We ran vdW-DF-C09 on a (100) slab of orthorhombic tungsten phosphide (8.5 Å thick film) and found that its vacuum work function is 4.97 eV.
When a (110) slab of BeCo2Si [Fm-3m] (7.5 Å thick film) is calculated with PBEsol, the vacuum work function is 5.18 eV.
When the (110) surface of BSb [F-43m] (5.5 Å film) is calculated with HSE03, the vacuum work function is 5.24 eV.
When the (101) surface of BaNi2P2 [I4/mmm] (7.5 Å film) is calculated with PBE, the vacuum work function is 4.03 eV.
When the (110) surface of TiNbRu2 [P4/mmm] (4.4 Å film) is calculated with PBEsol, the vacuum work function is 4.10 eV.
We ran LDA on a 2D slab of S2Se2SnZr [P2/m] (number of layers: 1) (remark: doubtful) and found that its vacuum work function is 6.19 eV.
When the (11-20) surface of HfZrN2 [P-6m2] (7.9 Å film) is calculated with PBEsol, the vacuum work function is 3.90 eV.
We ran r2SCAN on the (110) surface of SrHf5 [P2/m] (5.6 Å film) and found that its vacuum work function is 2.63 eV.
We ran PBEsol on a (110) slab of Al2CoRu [P4/mmm] (10.3 Å thick film) and found that its vacuum work function is 4.89 eV.
When a (0001)-oriented film of antimony (thickness ≈ 7 Å, As substituted for the outermost Sb) is calculated with PBEsol, the vacuum work function is 5.10 eV.
When a (100)-oriented film of vanadium dioxide (thickness ≈ 11 Å, Se substituted for the outermost O) is calculated with vdW-DF-cx, the vacuum work function is 5.18 eV.
We ran PBEsol on I substituting for Se (next to 1 Bi and 2 Sb) in a sheet of BiSbSe2Te (1 in 8) (remark: doubtful) and found that its vacuum work function is 4.64 eV.
When a (11-20) slab of Pb2Se3Sn [P-3m1] (6.4 Å thick film) is calculated with PBEsol, the vacuum work function is 4.12 eV.
When a (100) slab of InLa2Ni2 [P4/mbm] (3.8 Å thick film) is calculated with PBEsol, the vacuum work function is 2.48 eV.
Measurements on NiSi (Pnma) find a work function of 4.82 eV. We ran PBE on a (001) slab of B20 nickel monosilicide (4.5 Å thick film) and found that its vacuum work function is 4.73 eV.
We ran PBEsol on the (100) surface of Ba2Mn2OSe2F2 [I4/mmm] (8.5 Å film) and found that its vacuum work function is 2.96 eV.
We ran r2SCAN on the (10-10) surface of TiVC2 [R-3m] (3.5 Å film) and found that its vacuum work function is 3.79 eV.
When the (100) surface of Pt2GeSi [Pmn21] (5.4 Å film) is calculated with PBEsol, the vacuum work function is 4.82 eV.
We ran PBEsol+D3 on Bi substituting for Te (site 4 of 4) in a sheet of Ga3Te2Se (1 in 12) (remark: doubtful: the k-mesh, or the interpolation on it, may be too coarse) and found that its vacuum work function is 4.94 eV.
We ran HSE06 on a (100) film of WRuO4 (about 10 Å thick ({110} on the underlying tetragonal axes)) (remark: doubtful: this k-mesh is coarse for a metal) and found that its vacuum work function is 6.16 eV.
When a (001) slab of platinum digermanide [Pnnm] (5.8 Å thick film) is calculated with LDA, the vacuum work function is 4.93 eV.
We ran PBE on a (100) slab of CuLaSb2 [P4/nmm] (4.4 Å thick film) and found that its vacuum work function is 4.14 eV.
Experiment gives CoO2Pd (R-3m) a work function of 7.8 eV (single crystal, (0001) face, scanning tunnelling microscopy). When a (11-20) slab of delafossite CoO2Pd [R-3m] (5.7 Å thick film) is calculated with PBEsol, the vacuum work function is 4.74 eV.
We ran PBEsol on a (010) slab of HfN2TiZr2 [Amm2] (15.2 Å thick film) and found that its vacuum work function is 3.38 eV.
We ran PBE on a (11-20) slab of ordered Hf0.5Zr0.5Se2 [R-3m] (7.5 Å thick film) and found that its vacuum work function is 4.82 eV.
When a (10-10) slab of Ge6Pb2Si3Sn [P31m] (18.7 Å thick film) is calculated with LDA, the vacuum work function is 4.23 eV.
We ran PBE on a (100) slab of CrSi4W [C2/m] (7.7 Å thick film) (remark: doubtful) and found that its vacuum work function is 4.44 eV.
We ran LDA on a (001) slab of clinocervantite (antimony tetroxide) (9.1 Å thick film) and found that its vacuum work function is 5.69 eV.
As measured, PtSi (Pnma) has a work function of 5.4 eV (approximate mid-value of reported values). When the (001) surface of orthorhombic PtSi [Pnma] (12.0 Å film) is calculated with PW91, the vacuum work function is 4.64 eV.
When a (0001) slab of Ga3Pt2 [P-3m1] (15.6 Å thick film) is calculated with PBE, the vacuum work function is 4.33 eV.
We ran r2SCAN on a 2D slab of titanium disulfide [P-3m1] (5 layers thick) and found that its vacuum work function is 5.92 eV.
We ran PBEsol on the (100) surface of WMo [C2/m] (4.4 Å film) and found that its vacuum work function is 4.55 eV.